Computed values

C5H5ClIN (P21/m) was studied in evGW0@PBEsol, where its calculated energy band gap equals 4.84 eV. Within SevenNet-0 (machine-learned potential), In7P5Sb2 (R3m) is found to have a lowest optical phonon frequency at Γ (imaginary shown as negative) of 15.39 1/cm. orthorhombic SiS2 (Ibam) (uniaxially strained by +1% along [001]) was studied in LC-ωPBE, where its calculated minimum direct band gap equals 9.847 eV. V2Hf2O7 (C2/m) was studied in MS0, where its hole effective mass mh* harmonically averaged over directions equals 3.494 m_e and its maximum local spin moment equals 1.872 μB. Within SOGGA, InB6As7 (R3) is found to have a me* of 0.32 m_e. C6H10N4O (P-1) was studied in rVV10, where its atomic volume equals 9.9 A^3/atom. In experiments on it, the volume is 10.34 Å³/atom (123 K, diffraction). Within DFT-PBEsol, In4AlP4Sb (Imm2) is found to have an atomic volume of 25.9 A^3/atom. Pb3Be2S5 (R3m) was studied in r2SCAN+rVV10, where its formation enthalpy equals -0.73 eV per atom. Within MACE-MPA-0 (machine-learned potential), BaLaNO (Pca21) (remark: doubtful: it relaxed to a cell whose proportions differ from the given one's by over 8%) is found to have a bulk modulus of 65 GPa. Within r2SCAN+D3(BJ), GeIBr2 (C2/m) (2 GPa) is found to have a calculated minimum direct band gap of 2.459 eV. RbCl2 (I4/mmm) was studied in DFT-HSE06, where its calculated minimum direct band gap equals 4.250 eV and its hole effective mass mh* harmonically averaged over directions equals 1.679 m_e. MoS3 (Pnma) was studied in DFT-HSE06, where its calculated energy band gap equals 1.37 eV. Within DFT-HSE06, Cd2Sn2ZnSe5 (R3m) (4.5 GPa) is found to have a D(E) averaged from about 0.2 eV below to about 0.2 eV above EF of 0.056 states/eV per atom. BaSr2Lu2O6 (I4/mmm) (lattice fixed to that of BaSr2Sc2O6) was studied in DFT-PBEsol, where its me* equals 1.03 m_e. Within r2SCAN+rVV10, Cs2PdIClBr2 (Pm) (remark: doubtful) is found to have a me* of 0.83 m_e. Cs2InBiI6 (R3) was studied in DFT (LDA) (remark: doubtful), where its formation enthalpy equals -1.21 eV per atom. RuAl2 (I4/mmm) (-1% uniaxial strain along [110]) was studied in WC, where its atomic volume equals 13.8 A^3/atom. Sn3SeTe2 (P3m1) (P3m1 ordering, 33% unlike pairs) was studied in DFT (LDA) (remark: doubtful: it includes the strain energy of another functional's geometry), where its relative energy vs. the P-3m1 ordering with 33% heteroatomic pairs equals -0.007 meV/atom. MnAt2 (C2/m) was studied in r2SCAN+D3(BJ), where its me* equals 0.75 m_e. HfMnCoSn (F-43m) (lattice fixed to that of TiMnCoSn) was studied in DFT-r2SCAN (remark: doubtful: the run may have ended in a false, metastable or unconverged electronic or spin state), where its net magnetization equals 0.91 Bohr magnetons per atom. Ba2SeH2 (I4/mmm) (uniaxially strained by -1.6% along [100]) was studied in DFT-PBEsol (remark: doubtful: two programs disagree under PBEsol), where its hole effective mass mh* harmonically averaged over directions equals 2.135 m_e. Within AK13, NaInHfF6 (P312) (+1% isotropic strain within the (10-10) plane) is found to have a calculated minimum direct band gap of 6.277 eV. InWN3 (Pmc21) was studied in DFT-PBEsol (remark: doubtful), where its unit cell dimension b equals 6.079 Å. Within GAM, RuPt2AgAu4 (R-3m) (remark: doubtful: it includes the strain energy of another functional's geometry) is found to have a formation enthalpy of 0.22 eV per atom. Within M06-2X, RbCrTeO6 (P312) (5 GPa) is found to have a net magnetization of 0.11 Bohr magnetons per atom. Within r2SCAN+rVV10, MnPdPtO6 (P-31m) (remark: not the ground state) is found to have a net magnetization of 0.33 Bohr magnetons per atom. MgHg3S4 (R3m) (+4.5% isotropic strain within the (11-20) plane) was studied in GAM, where its atomic volume equals 28.2 A^3/atom. Within HSE06+D3, Al3GaGe4Se4 (R-3m) is found to have a theoretical density of 4.193 g cm⁻³, a mean NN distance of 2.441 Å, a lattice parameter a of 7.749 Å and a lattice parameter c of 34.60 Å. RuPdNi2B2 (Fmm2) was studied in SevenNet-0 (machine-learned potential), where its atomic volume equals 10.4 A^3/atom. C7H6N4Te (P-1) was studied in rVV10, where its atomic volume equals 11.2 A^3/atom. Within DFT-PBEsol, YTiAu6 (Pmm2) is found to have a formation enthalpy of -0.54 eV per atom. HfAu5Zn4 (P4/mmm) (+1% isotropic strain within the (001) plane) was studied in DFT-r2SCAN, where its atomic volume equals 16.4 A^3/atom.